Simulation summary

KNaHOCl (Pm, No. 6) / DFT-PBEsol / formation energy -1.58 eV/atom
MgHf2B6 (P6/mmm, No. 191) / DFT-PBEsol / density of states within about 0.2 eV of the Fermi level 0.160 states/eV per atom / shear modulus (Hill average) 211.7 GPa / Young's modulus (Hill average) 482.8 GPa / elastic constant C11 549.4 GPa / elastic constant C12 79.34 GPa / elastic constant C13 83.17 GPa
WMoNiAl (F-43m), on the lattice of TaMoNiAl / PBEsol+SOC / calculated band gap 0.00 eV
lithium nitride (Pm-3m, No. 221), uniaxially strained by -1% along [001] / DFT-PBEsol / volume 14.2 Å³/atom [observed: unstrained Li3N (P6/mmm): volume 11.36 Å³/atom (diffraction)]
Ga2Al3PBi4 (R3m, No. 160) / DFT-r2SCAN / density of states within about 0.2 eV of the Fermi level 0.035 states/eV per atom
TlGeSbBr6 (P312, No. 149) / revTPSS (remark: doubtful) / electron effective mass 0.43 m_e
ZrSnTe4 (I-4, No. 82) / HISS+SOC / calculated band gap 0.96 eV
TiCoCuSn (F-43m, No. 216) / DFT-PBEsol (remark: without LO-TO splitting) / highest zone-center phonon 227 cm-1
NiAuIn (Imma), +3% uniaxial strain along [010] / DFT-r2SCAN / density of states within about 0.2 eV of the Fermi level 0.408 states/eV per atom / energy relative to the unstrained cell 3.834 meV/atom / uniaxial stress, positive in tension 2.271 GPa
NaIn3P2Te2 (P-4m2, No. 115), under biaxial strain of -3% in the (001) plane / DFT-PBEsol / lowest optical phonon at the zone centre (negative if imaginary) 13.82 cm⁻¹
NbWAl (Fmm2, No. 42) / MACE-MPA-0 (machine-learned potential) / bulk modulus 180 GPa
Cd3STe2 (Cmc21, No. 36) / PET-OMAD-S (machine-learned potential) / volume 30.7 Å³/atom